Calculated properties

As2S3, two-dimensional crystal by r2SCAN => electron affinity 3.67 eV
ordered Ge0.5Si2.5N4 (Pm), Bi_Si center (site 2 of 5), sublattice concentration 1/10 by PBEsol => computed gap between filled and empty levels 0.000 eV
AgCrTe2 (P-3m1) by HSE06 => computed band gap 0.00 eV
half-Heusler BiLiMg, V_Bi^× center, supercell of 24 atoms by WC (remark: doubtful) => net spin moment of the cell 0.060 μB, largest spin moment on one atom 0.008 μB
ordered In0.75Ga0.25Te0.25Se0.75 (P3m1) by r2SCAN+D3(BJ) => computed widest gap near the Fermi level 0.573 eV, computed gap between filled and empty levels 0.573 eV
ordered Mg0.25Cd0.25Zn0.5O (Amm2) by r2SCAN => lattice constant a 3.323 Å, lattice constant b 7.853 Å, lattice constant c 8.269 Å, density 5.101 g/cm³, mean distance to the nearest neighbour 1.989 Å, shortest distance between two atoms 1.966 Å
Pd-Ag compound PdAg3 (P-6m2), (11-20) slab, 8.4 Å thick film by r2SCAN => surface energy 1.23 J/m²
tetragonal PbTiO3 (P4mm), neutral Li interstitial, 30-atom cell by PBE+U (remark: doubtful) => net spin moment of the cell 0.000 μB, largest spin moment on one atom 0.004 μB
nickel boride Ni2B (I4/mcm), (101) slab, 8.0 Å thick film by r2SCAN => mean distance to the nearest neighbour 2.037 Å, distance between the film's outermost nuclei 6.756 Å, shortest distance between two atoms 1.990 Å
(001) β-ClCs surface, 13.8 Å thick film by HSE06@PBE => electron affinity 0.85 eV
Fe-Co-Ni compound Fe2CoNi (P4/mmm), (110) slab, 8.1 Å thick film by WC => net magnetic moment 1.99 μB per atom
zirconium niobium carbide Zr3NbC4 (R-3m), C_i^× center, supercell of 32 atoms by PBEsol => largest shift of a host atom 0.345 Å
CHfN2Ti2 (P3m1), Nb_Ti center (next to 6 N), biaxial ε_∥ = +1% on (0001), 25% Nb by PBE => density of states within about 0.4 eV of the Fermi level 0.354 states/eV per atom
L11 PtCu (R-3m), (10-10) surface, 5.5 Å film by PBE => mean distance to the nearest neighbour 2.590 Å, distance between the film's outermost nuclei 4.582 Å, shortest distance between two atoms 2.554 Å
Fe-Rh-Co compound Fe4RhCo3 (P4/mmm), V_Co^× center (site 3 of 3), supercell of 32 atoms by r2SCAN => density of states within about 0.4 eV of the Fermi level 0.425 states/eV per atom, spin polarisation near the Fermi level -36.52 %, net spin moment of the cell 72.67 μB, largest spin moment on one atom 3.180 μB
BO4Sb (I-4), Li_i^× center, supercell of 24 atoms by PBEsol => net spin moment of the cell 0.950 μB, largest spin moment on one atom 0.194 μB
gallium yttrium aluminum nitride Ga2YAl2N5 (Cm) by PBEsol => volume 9.9 Å³ per atom
C4Si (R3m), V_C^× center (site 7 of 8), supercell of 40 atoms by PBE+D3 (remark: doubtful) => net spin moment of the cell 0.375 μB, largest spin moment on one atom 0.082 μB
(010) ordered TaAs0.5P0.5 surface (Imm2), 8.5 Å thick film by MACE-MPA-0 (machine-learned potential) => surface energy 2.22 J/m²
(11-20) ordered Ga0.6Al0.4P0.6As0.4 surface (R3m), 5.8 Å thick film by LDA => surface energy 0.99 J/m²
tungsten molybdenum silicide W2MoSi6 (C222), (001) slab, 13.3 Å thick film by r2SCAN => work function 4.24 eV
Ba-Mg-Bi compound BaMg2Bi2 (P-3m1), As_Bi center, sublattice concentration 1/12 by r2SCAN+rVV10 => computed widest gap near the Fermi level 1.010 eV, computed gap between filled and empty levels 1.010 eV
AsGaIn2P2 (Cm) by r2SCAN => mean electron effective mass 0.07 electron masses
ordered HgTe0.5Se0.5 (P-4m2) by PBE+D3(BJ) => highest zone-centre vibration of the computed cell 158.3 cm⁻¹
Ge4SnSiN8 (I-4) by RPBE => mean electron effective mass 0.20 electron masses
δ-WN (P-6m2), (11-20) surface, 7.1 Å film by r2SCAN => density of states within about 0.2 eV of the Fermi level 0.534 states/eV per atom
ordered Hf0.5Ti1.5N (Amm2) by PET-OMAD-S (machine-learned potential) (remark: without LO-TO splitting) => highest zone-center phonon frequency 618 cm⁻¹
Ge6SiSn5 (P3m1), V_Ge^× center (site 4 of 6), supercell of 36 atoms by PBEsol => mean outward shift of the defect site's first shell of neighbours -0.512 Å, largest shift of a host atom 0.715 Å
(11-20) As2In3Sb surface (P3m1), 4.4 Å thick film by HSE06 => electron affinity 3.38 eV
ordered YSc1.5Al0.5InN4 (Pmm2) by PBE => formation energy -1.09 eV per atom
AgBiP2Se6 (R-3) by LDA => computed band gap 1.17 eV [experimental value: band gap = 1.4 eV (powder, 295 K, diffuse reflectance)]
Co-Ni compound CoNi2 (C2/m), (100) slab, 6.0 Å thick film by PBEsol => mean distance to the nearest neighbour 2.424 Å, distance between the film's outermost nuclei 3.949 Å, shortest distance between two atoms 2.420 Å